Simulation summary

Q: What does PBE give for trigonal Ga2AlAs3 (gallium aluminum arsenide) (No. 156)?
A: The calculated minimum direct band gap is 0.706 eV.

Task: estimate the r2SCAN+D3(BJ) result for orthorhombic Ta2WSi3 (tantalum tungsten silicide) (No. 63) (remark: doubtful: it includes the strain energy of another functional's geometry).
Answer: formation energy from the elements 0.2 eV/atom

Task: estimate the PET-OMat-S (machine-learned potential) result for B2 NiMn (Pm-3m) (-1% biaxial strain in the (001) plane).
Answer: cell volume per atom 12 Å³/atom
As measured, unstrained NiMn (Pm-3m) has a volume of 13.23 Å³/atom (diffraction).

Task: estimate the PBEsol result for orthorhombic Pt-Ni compound PtNi3 (No. 65).
Answer: magnetization M 0.5 μ_B/atom
In experiments on Ni0.75Pt0.25 (alloy), the saturation moment per atom is 0.44 μB.

Task: estimate the PBE result for HfTiSi2 (Cmmm).
Answer: lattice parameter a 3.776 Å, lattice constant b 4.509 Å, c-axis lattice parameter 7.594 Å, ρ 7.257 g/cm^3 and average nearest-neighbor distance 2.645 Å

Q: What does PBE give for orthorhombic ZrWS2 (zirconium tungsten sulfide) (No. 25) (under uniaxial strain of -3% in the [010] direction) (remark: doubtful)?
A: The strain energy per atom is 11.48 meV per atom.

Q: What does LDA give for orthorhombic Fe-Co-Ni compound FeCo2Ni (No. 65) (-0.5% isotropic strain within the (001) plane)?
A: The DOS within ~0.2 eV of EF is 0.931 states/eV per atom, the ⟨vF⟩ is 2.968 10⁵ m/s, the electron spin polarization in an energy window around EF is -68.83 % and the largest on-site spin moment is 2.694 μB.

Q: What does HSE06 give for MnSnSe3 (R3) (spins ferromagnetic)?
A: The calculated band gap is 0.0 eV.